Compound, Symmetry, Functional, Remark, Formation energy from the elements [eV atom⁻¹], experiment
C14 TiCr2, P6_3/mmc, DFT (r2SCAN), -, 0.10, -
ErPdBi, F-43m, RPBE, -, -0.90, -
SrFe2As2, I4/mmm, DFT (LDA), -, -0.62, -
AsI3 (arsenic(III) iodide), R-3, DFT (r2SCAN), -, -0.21, "formation enthalpy -58.2 kJ/mol (D0_5, trigonal, 298 K)"
CaSnO3 (calcium tin oxide), Pnma, B3LYP, -, -2.37, -
chalcopyrite cadmium tin phosphide, I-42d, "r2SCAN, corrected for spin-orbit coupling", -, -0.18, formation enthalpy -89.8 kJ/mol
L21 Ni2NbSn, -, r2SCAN0, -, -0.21, -
Ag2GeS3, Cmc2_1, BLYP, -, -0.26, "formation enthalpy -198 kJ/mol (298 K, EMF)"
M'-yttrium tantalate, P2/c, revPBE, -, -3.10, "formation enthalpy -2067 kJ/mol (M' monoclinic, powder, 298 K, oxide melt solution calorimetry with literature oxide enthalpies)"
WOCl4 (tungsten(VI) oxytetrachloride), I4, hybrid DFT (HSE06), -, -1.22, "formation enthalpy -671.11 kJ/mol (single crystal, 298.15 K, solution calorimetry)"
rock-salt ZrC, Fm-3m, DFT (LDA), -, -0.93, "formation enthalpy -197 kJ/mol (fcc metal sublattice, 298 K)"
cubic calcium zirconium oxide, Pm-3m, "PET-MAD (a learned potential that was trained on r2SCAN), at its own relaxed structure and not DFT's", -, -3.40, "CaZrO3 (Pnma): formation enthalpy -1776 kJ/mol (powder, 298.15 K, hydrofluoric acid solution calorimetry)"
B6P (boron subphosphide), R-3m, revTPSS, -, -0.28, "formation enthalpy -129.7 kJ/mol (298 K, from white phosphorus; uncertainty up to 25 kcal/mol; assumed Debye temperature used, vapour equilibrium)"
LaNi12B6, Cmc2_1, revPBE, -, -0.39, -
MoOCl2, C2/m, B3LYP, it relaxed far from the starting structure, -1.44, formation enthalpy -126 kcal/mol (298 K)
Heusler LiPd2Ge, Fm-3m, LAK, -, -0.50, -
Mg2Cu, Fddd, revPBE+D3, -, -0.07, "formation enthalpy -26.4 kJ/mol (powder, solution calorimetry in liquid tin)"
BaAg2SnS4, I222, DFT (r2SCAN), -, -0.93, -
LiIn, Fd-3m, PBE+D3, -, -0.31, -
CaCu5-type lanthanum pentanickel, P6/mmm, r2SCANh, -, -0.23, formation enthalpy -158.9 kJ/mol (CaCu5 type)
LiAlO2 (lithium metaaluminate), P4_12_12, SCAN, -, -3.00, "formation enthalpy -1190 kJ/mol, or -3.08 eV/atom (298 K, Kubaschewski's thermochemical tables)"
Re2Al, I4/mmm, HSE06+D3, -, -0.36, -
L12 PdAu3, Pm-3m, DFT (PBE), -, -0.07, "PdAu3 (alloy, Fm-3m): formation enthalpy -32 kJ/mol (298 K, direct reaction calorimetry)"
L12 Pd3Pb, -, hybrid DFT (HSE06), -, -0.44, formation enthalpy -118.4 kJ/mol (high-temperature direct synthesis calorimetry)